DFT results

tetragonal InN$_4$Sc$_3$ (#123), neutral vacant N site (next to 6 Sc), cell size N$_{atoms}$ = 32 / DFT-PBE / computed widest gap near the Fermi level: 0.475 eV / computed gap between filled and empty levels: 0.000 eV
monoclinic S$_3$Sb$_4$Se$_3$ (#6) / PBE+D3(BJ) / computed widest gap near the Fermi level: 0.897 eV / computed gap between filled and empty levels: 0.897 eV [measured: S3Sb4Se3 (alloy, Pnma): band gap 1.33 eV (nanostructure, optical absorption)]
orthorhombic S$_3$SeSn$_2$ (#44), N on the S site (site 3 of 3), 1 out of 12 / r2SCAN+rVV10 / computed widest gap near the Fermi level: 0.888 eV / computed gap between filled and empty levels: 0.888 eV
orthorhombic O$_2$Zr (#68), F on the O site, -3.6% biaxial strain in the (110) plane, 1/16 doping / DFT-PBE (remark: doubtful: the moment doesn't fit the electron count, so bands are partly filled on this k-mesh) / computed widest gap near the Fermi level: 3.705 eV / computed gap between filled and empty levels: 0.000 eV [measured: undoped O2Zr (phase not stated): band gap 5.8 eV]
trigonal Cd$_5$HgS$_6$ (#156) / HSE06@PBE / computed widest gap near the Fermi level: 1.554 eV / computed gap between filled and empty levels: 1.554 eV
stishovite (SiO2) (P42/mnm), Sb substituting for Si, 1 in 8 / HSEsol / computed widest gap near the Fermi level: 3.316 eV / computed gap between filled and empty levels: 0.000 eV [measured: undoped SiO2 (P42/mnm): optical gap 8.75 eV (single crystal, 290 K, optical absorption threshold)]
ceria (CeO2) (Fm-3m) / DFT-HSE06 / computed widest gap near the Fermi level: 3.437 eV / computed gap between filled and empty levels: 3.437 eV [measured: band gap 3.2 eV (approximate value)]
trigonal GeMg$_4$O$_8$Si (#156), neutral vacant Mg site (site 1 of 2), cell size N$_{atoms}$ = 28 / HSE03 / computed widest gap near the Fermi level: 4.242 eV / computed gap between filled and empty levels: 0.236 eV / net spin moment of the cell: 2 μB / largest spin moment on one atom: 0.391 μB
beta-O$_5$V$_2$, neutral O self-interstitial, cell size N$_{atoms}$ = 28 / LDA+U / computed widest gap near the Fermi level: 0.868 eV / computed gap between filled and empty levels: 0.859 eV [measured: undoped O5V2 (Pmmn): band gap 2.2 eV]
trigonal Mo$_3$S$_7$SeW (#156), neutral vacant S site (site 2 of 7), cell size N$_{atoms}$ = 48 / optB88-vdW / computed widest gap near the Fermi level: 0.473 eV / computed gap between filled and empty levels: 0.473 eV
cubic O$_3$SrTi (#221) / DFT-PBE / computed widest gap near the Fermi level: 1.879 eV / computed gap between filled and empty levels: 1.879 eV [measured: band gap 3.3 eV (perovskite)]
K2PdCl4 (P4/mmm) / DFT (LDA) / computed widest gap near the Fermi level: 1.799 eV / computed gap between filled and empty levels: 1.307 eV [measured: optical gap 1.83 eV (single crystal, 8 K, optical absorption)]
orthorhombic F$_3$PY$_2$ (#65) / DFT-PBEsol / computed widest gap near the Fermi level: 0.866 eV / computed gap between filled and empty levels: 0.866 eV
trigonal AlAs$_2$In$_5$P$_4$ (#156), Te on the As site (next to 4 In), 1 out of 8 / DFT (LDA) / computed widest gap near the Fermi level: 0.335 eV / computed gap between filled and empty levels: 0.000 eV
SiGeO4 (Cmmm), Pd substituting for Ge, 1 in 4 / DFT-PBEsol (remark: doubtful) / computed widest gap near the Fermi level: 0.688 eV
Ca2SeTe (R3m) / HSEsol / computed widest gap near the Fermi level: 3.233 eV / computed gap between filled and empty levels: 3.233 eV
cubic Ba$_2$O$_6$SnZr (#225), In on the Zr site, 1 out of 4 / RPBE / computed widest gap near the Fermi level: 2.850 eV / computed gap between filled and empty levels: 0.000 eV [measured: undoped BaZr0.5Sn0.5O3 (alloy, Pm-3m): band gap 4.2 eV (UV-vis diffuse reflectance at room temperature)]
trigonal MgO$_2$Zn (#156) / DFT-HSE06 / computed widest gap near the Fermi level: 3.352 eV / computed gap between filled and empty levels: 3.352 eV [measured: Mg0.5Zn0.5O (alloy): band gap 4.5 eV (film)]
triclinic Al$_2$AsSb (#1) / HSE06+D3(BJ) / computed widest gap near the Fermi level: 1.236 eV / computed gap between filled and empty levels: 1.236 eV
monoclinic Mn$_2$O$_4$Sr (#15), neutral vacant O site (site 2 of 2), cell size N$_{atoms}$ = 28 / HSEsol / computed widest gap near the Fermi level: 2.025 eV / computed gap between filled and empty levels: 2.025 eV / net spin moment of the cell: 0.000 μB / largest spin moment on one atom: 3.624 μB
monoclinic S$_2$Se$_2$SiSn (#5) / RPBE / computed widest gap near the Fermi level: 1.741 eV / computed gap between filled and empty levels: 1.741 eV
cubic CrO$_4$Re (#215), In on the Cr site, 1 out of 8 / DFT-r2SCAN / computed widest gap near the Fermi level: 0.305 eV / computed gap between filled and empty levels: 0.305 eV
tetragonal Ge$_2$N$_4$Si (#122), O on the N site, 1 out of 16 / DFT-PBE / computed widest gap near the Fermi level: 1.144 eV / computed gap between filled and empty levels: 0.000 eV
orthorhombic ISbSe (#62), neutral I self-interstitial, cell size N$_{atoms}$ = 24 / r2SCAN+D3(BJ) / computed widest gap near the Fermi level: 0.502 eV / computed gap between filled and empty levels: 0.000 eV [measured: undoped ISbSe (Pnma): band gap 1.7 eV (powder, diffuse reflectance)]
monoclinic C$_3$GeO$_8$ (#5), N on the O site (site 4 of 4), N doping level: 12.5% / mBJ (remark: doubtful) / computed widest gap near the Fermi level: 4.168 eV
monoclinic GeN$_8$Si$_5$ (#6) / HSE06@PBE / computed widest gap near the Fermi level: 5.612 eV / computed gap between filled and empty levels: 5.612 eV
trigonal Ga$_2$In$_2$SSe$_3$ (#156), neutral Ga on the In site (next to 1 Ga and 3 S), cell size N$_{atoms}$ = 32 / rev-vdW-DF2 / computed widest gap near the Fermi level: 0.504 eV / computed gap between filled and empty levels: 0.504 eV
wurtzite OZn, neutral Li in an interstitial position, cell size N$_{atoms}$ = 36 / DFT-PBEsol / computed widest gap near the Fermi level: 0.606 eV / computed gap between filled and empty levels: 0.000 eV [measured: undoped OZn (hexagonal, P63mc): band gap 3.3 eV]
trigonal LaLuO$_6$Y$_2$ (#156), Mg on the Lu site, 1 out of 4 / B3LYP / computed widest gap near the Fermi level: 4.924 eV / computed gap between filled and empty levels: 0.739 eV / net spin moment of the cell: 1 μB / largest spin moment on one atom: 0.178 μB
rhombohedral AlAsInP (#160), Sn on the In site, ε$_{biaxial}$ = -1.5%, strain plane (0001) in the ordered-cell basis, doping level 1/7 / DFT-PBEsol / computed widest gap near the Fermi level: 0.619 eV / computed gap between filled and empty levels: 0.000 eV
trigonal GeSi (#156) / GFN1-xTB (tight binding) / computed widest gap near the Fermi level: 0.387 eV / computed gap between filled and empty levels: 0.387 eV [measured: Si0.5Ge0.5 (alloy, amorphous): optical gap 1.43 eV (film, hydrogenated a-Si,Ge:H, about 50 at.% Ge, magnetron sputtered, Tauc plot)]
monoclinic GeO$_4$Sn (#13), neutral vacant Sn site, cell size N$_{atoms}$ = 24 / B3LYP (remark: doubtful) / computed widest gap near the Fermi level: 1.359 eV / computed gap between filled and empty levels: 1.359 eV